Q: What does LDA give for Ga3N2Sb [I-4m2]?
A: The calculated band gap E_g is 0.00 eV.

Task: estimate the GGA-PBEsol result for fcc Ir [Fm-3m] (-1.5% biaxial strain in the (001) plane).
Answer: D(E) averaged from about 0.2 eV below to about 0.2 eV above E_F 0.867 states/eV per atom, average Fermi velocity 8.259 10⁵ m/s, isotropically averaged Drude plasma energy 10.97 eV, ħω_p,ab 10.89 eV, Drude plasma frequency for light polarized along c 11.14 eV and ρ_0λ averaged over transport directions 3.610 10⁻¹⁶ Ω m²
Experiment gives Ir (Fm-3m) a product of resistivity and mean free path of 3.8 10⁻¹⁶ Ω m² (film, 295 K, by Fuchs' model, Fuchs-Sondheimer fit of resistivity against thickness).

Task: estimate the GGA-PBEsol result for Ti2AlC MAX phase (+1.5% biaxial strain in the (0001) plane).
Answer: intrinsic resistivity at 300 K 11.9 micro-ohm cm
Measurements on unstrained Ti2AlC (P63/mmc) find a resistivity of 23 μΩ cm (300 K).

Task: estimate the GGA-PBEsol result for La2O2Te [I4/mmm, No. 139] (+4.5% biaxial strain in the (001) plane, other dimensions held).
Answer: orientationally averaged effective hole mass (harmonic average) 0.551 m₀, E_strain 48.02 meV/atom and average in-plane stress (tensile positive) 7.321 GPa

Task: estimate the GGA-PBEsol result for MoPt [Pmma, No. 51].
Answer: intrinsic resistivity at 300 K 21.1 micro-ohm cm

Q: What does LDA give for Heusler ScPd2Sn [Fm-3m, No. 225]?
A: The C44 is 70.49 GPa and the Hill-averaged Poisson ratio is 0.392.

Q: What does r²SCAN give for Mo2SiP [P-6m2, No. 187]?
A: The B_0 is 218 GPa.

Q: What does vdW-DF-cx give for ScAlN2 [R-3m] (remark: doubtful: it includes the strain energy of another functional's geometry)?
A: The formation energy from the elements is -1.92 eV atom⁻¹.

Task: estimate the GGA-PBEsol result for BaIr2P2 [I4/mmm] (remark: without LO-TO splitting).
Answer: ω_max(Γ) 429 cm^-1

Task: estimate the B3LYP result for In2GaAlAs4 [P-42m, No. 111].
Answer: calculated minimum direct energy gap 1.417 eV

Task: estimate the GGA-PBEsol result for rock-salt ScP [Fm-3m, No. 225].
Answer: isotropically averaged Drude plasma energy 3.246 eV, ρ_0λ averaged over transport directions 35.04 10⁻¹⁶ Ω m², Hill-averaged Poisson ratio 0.239, longitudinal sound velocity v_l (polycrystalline) 7.426 km s⁻¹, speed of sound (shear waves, polycrystal) 4.348 km s⁻¹ and Debye temperature from elastic constants 546.8 K

Task: estimate the RPBE result for Ba [I4/mmm, No. 139].
Answer: cell volume per atom 58.6 Å^3/atom
In experiments on Ba (Im-3m), the volume is 62.50 Å³/atom (5 K, diffraction).

Q: What does r²SCAN give for Zr2RuC [P6_3/mmc, No. 194]?
A: The C33 is 336.7 GPa, the C44 is 59.80 GPa, the Hill-averaged Poisson ratio is 0.308, the longitudinal sound velocity v_l (polycrystalline) is 6.083 km s⁻¹, the speed of sound (shear waves, polycrystal) is 3.205 km s⁻¹ and the Debye temperature from elastic constants is 426.9 K.

Q: What does LDA give for LiHgP [F-43m] (remark: without LO-TO splitting)?
A: The ω_max(Γ) is 274 cm^-1.

Q: What does PW91 give for BaAu2 [P6/mmm, No. 191] (+1% biaxial strain in the (10-10) plane)?
A: The D(E) averaged from about 0.2 eV below to about 0.2 eV above E_F is 0.324 states/eV per atom, the average Fermi velocity is 6.415 10⁵ m/s, the isotropically averaged Drude plasma energy is 4.262 eV, the ρ_0λ averaged over transport directions is 23.19 10⁻¹⁶ Ω m², the E_strain is 1.258 meV/atom and the average in-plane stress (tensile positive) is 0.703 GPa.

Task: estimate the GGA-PBEsol result for RuCuTi2 [P4/mmm, No. 123] (remark: without LO-TO splitting).
Answer: ω_max(Γ) 322 cm^-1

Q: What does vdW-DF give for antifluorite Li2Te [Fm-3m, No. 225] (-1.2% uniaxial strain along [111]) (remark: doubtful)?
A: The electron effective mass is 0.27 m₀.

Q: What does GGA-PBEsol give for CdMgTe2 [R3m]?
A: The orientationally averaged effective hole mass (harmonic average) is 0.254 m₀, the Voigt–Reuss–Hill shear modulus is 12.78 GPa, the Young's modulus E in the Hill approximation is 34.56 GPa, the C11 is 60.18 GPa and the C12 is 30.83 GPa.

Task: estimate the LDA result for RuRhAgTi [F-43m, No. 216].
Answer: D(E) averaged from about 0.2 eV below to about 0.2 eV above E_F 1.285 states/eV per atom and average Fermi velocity 2.344 10⁵ m/s

Task: estimate the GGA-PBEsol result for CsCl-type CaTl [Pm-3m, No. 221].
Answer: D(E) averaged from about 0.2 eV below to about 0.2 eV above E_F 0.474 states/eV per atom, average Fermi velocity 9.324 10⁵ m/s, Voigt–Reuss–Hill shear modulus 21.85 GPa, Young's modulus E in the Hill approximation 54.89 GPa, C11 53.45 GPa and C12 29.51 GPa

Q: What does LDA give for BaPbMo2O8 [I-4]?
A: The cell volume per atom is 14.8 Å^3/atom.

Task: estimate the GGA-PBEsol result for clausthalite (PbSe).
Answer: B_0 54 GPa
In experiments on PbSe (Fm-3m), the bulk modulus is 47.7 GPa (cubic, from elastic constants).

Task: estimate the SCAN result for CsAu3Se2 [P-3m1, No. 164].
Answer: formation energy from the elements -0.56 eV atom⁻¹

Q: What does LAK give for BaBe2N2 [I4/mcm, No. 140] (remark: doubtful)?
A: The orientationally averaged effective hole mass (harmonic average) is 2.159 m₀.